Calculated properties

crystal & symmetry & theory & volume [Å³ per atom] & measured \\
\hline
Zr$_{3}$NiS$_{6}$ & R$\bar{3}$ & r2SCAN & 19.7 & - \\
AlZnPd$_{4}$Hf$_{2}$ & P$\bar{3}$m1 & r2SCAN & 16.8 & - \\
ZnPd$_{8}$La$_{3}$ & R3m & r2SCAN & 19.4 & - \\
brownmillerite Mn$_{2}$Sr$_{2}$O$_{5}$ & Ima2 & r²SCAN+U & 13.4 & Mn2Sr2O5 (Pbam): volume 12.58 Å³/atom (diffraction) \\
NaGeO$_{5}$P & C2/c & r2SCAN & 10.3 & - \\
TiHfPb$_{2}$O$_{6}$ & I4mm & r2SCAN & 13.4 & - \\
Nb2ZnC & P63/mmc & r2SCAN & 14.5 & - \\
In$_{2}$ZnCl$_{4}$ & P2$_{1}$ & r²SCAN+rVV10 & 27.6 & - \\
Ni$_{6}$GeAs & P4/mmm & r2SCAN & 11.1 & - \\
YSb$_{3}$O$_{9}$ & Cmcm & r2SCAN & 12.7 & - \\
AlGa$_{4}$Ir & I4/mcm & r2SCAN & 16.6 & - \\
MoKCl$_{6}$ & C2/c & r²SCAN+U+rVV10 & 27.0 & - \\
Fe$_{5}$DyP$_{3}$ & Pnma & r2SCAN & 13.3 & - \\
NbNiCa$_{2}$O$_{6}$ & P2$_{1}$/m & r²SCAN+U & 11.4 & - \\
AlGaCu$_{6}$ & P$\bar{6}$m2 & r2SCAN & 12.1 & - \\
Re2NS2Cl11 & C2/c & r²SCAN+rVV10 & 25.3 & - \\
La3Ga5Al6 & Pmmn & r2SCAN & 21.0 & - \\
PtTbP & P$\bar{6}$m2 & r2SCAN & 19.1 & - \\
RbI$_{2}$Br & Cm & r²SCAN+rVV10 & 41.5 & - \\
InCeBa$_{2}$S$_{5}$ & Cmc2$_{1}$ & r²SCAN+rVV10 & 27.3 & - \\
MnFeF5 & C2/c & r²SCAN+U & 13.2 & - \\
PtRh$_{6}$Ba$_{3}$B$_{2}$ & R$\bar{3}$m & r2SCAN & 17.6 & - \\
PuYbRa$_{2}$O$_{6}$ & Fm$\bar{3}$m & r²SCAN+U & 16.6 & - \\
Ta$_{6}$O$_{19}$Te$_{2}$ & P6$_{3}$/m & r²SCAN+rVV10 & 12.8 & - \\